| crystal | space group | case | functional | remark | result | measured |
|---|---|---|---|---|---|---|
| N5 Sc4 Zr1 | I4/mmm | - | r²SCAN | - | theoretical density 4.93 g/cm^3; E_compound − E_competing phases 8 meV per atom; crystal binding energy relative to isolated atoms 6.74 eV atom⁻¹; electronic density of states at the Fermi level N(EF) 0.13 per eV per atom | - |
| Cd(OH)Cl | R3m | gap: HSE06, wavelength: 589, thickness: 500 | r2SCAN+rVV10 with independent particles and HSE06's gap, where absorption reaches 1 per μm | by direct transitions alone, 0.58 eV above the indirect gap | photon energy at which the absorption coefficient reaches 1 μm⁻¹ 4.60 eV | - |
| O14 Pd2 Pr3 Sm1 Sn2 | C2/m | - | r²SCAN | 4f moments left out | magnetic moment 0.0 μB/atom | - |
| Br1 C10 Ga5 Hf14 Sc2 | P6_3/mmc | - | r²SCAN | - | atomic volume 15 Å³/atom | - |
| Al7 O2 | P-3m1 | - | r2SCAN+rVV10 | - | atomic volume 13 Å³/atom | - |
| Cd2 Cu1 Mn1 S4 | I-42m | - | r²SCAN | - | formation enthalpy -0.7 eV atom⁻¹ | - |
| La2BeGeO6 | Fm-3m | - | HSEsol | - | formation enthalpy -2.9 eV atom⁻¹ | - |
| WPd3 | I4/mmm | - | r²SCAN | - | G 98 GPa; Young's modulus E 259 GPa | - |
| Au1 Ca8 Gd15 O32 | C2/m | - | r²SCAN | - | incompressibility 110 GPa | - |
| Ba11 Hf5 S23 | P-1 | - | r2SCAN+rVV10 | - | weighted surface energy γ̄ (Wulff shape) 0.39 J m⁻²; percentage area of the main crystallographic form in the equilibrium habit 59 % | - |
| Y2MgCo2 | Immm | - | r²SCAN | - | magnetic moment 0.0 μB/atom | - |
| La3InS6 | P21212 | - | r²SCAN | - | atomic volume 24 Å³/atom | volume = 24.05 Å³/atom (diffraction) |
| Cu4 Si4 Y3(001) slab | Pmmn | - | r²SCAN | - | surface energy 0.8 J m⁻² | - |
| A15 Mo3Ge | Pm-3n | - | r²SCAN | - | formation enthalpy -0.2 eV atom⁻¹ | formation enthalpy = -21 kJ/mol, or -0.0544 eV/atom |
| B36 Tm1 V17 | P6/mmm | - | GGA-PBEsol | - | incompressibility 290 GPa | - |
| Mg2 N2 Sr1 | P6_3/mmc | - | HSE | - | formation enthalpy -0.7 eV atom⁻¹ | - |
| C1 N1 Ti2 | Pmma | - | r²SCAN | - | G 213 GPa; Young's modulus E 511 GPa | C1 N1 Ti2 (alloy, Fm-3m): Young's modulus = 430 GPa (sound velocity) |
| Ge2 Ru3 Ti1 | P-3m1 | - | r²SCAN | - | magnetic moment 0.0 μB/atom | - |
| ordered Cs0.5Na0.5Tl3Sr6O8 | P3m1 | - | r2SCAN+rVV10 | - | G 21 GPa; Young's modulus E 53 GPa | - |
| WRu2Ir | Pmm2 | - | r²SCAN | - | rms group velocity of electrons at the Fermi energy 6.06 10⁵ m/s; ωp (E ∥ a) 7.31 eV; ħω_p,b 5.78 eV; c-axis plasma frequency 5.57 eV | - |
| As1 Nb3 S6(0001) slab | P6_322 | another termination | r²SCAN | - | surface energy 0.4 J m⁻² | - |
| Hf1 Mo1 O6 Ta1 | P-31c | - | r2SCAN+U+rVV10 | - | theoretical density 8.56 g/cm^3 | - |
| Cu1 In2 P1 S2 | I-4m2 | - | HSE | - | formation enthalpy -0.5 eV atom⁻¹ | - |
| Ba2 Bi3 Ca3 | P6_3/mcm | - | r2SCAN+rVV10 | - | theoretical density 5.59 g/cm^3 | - |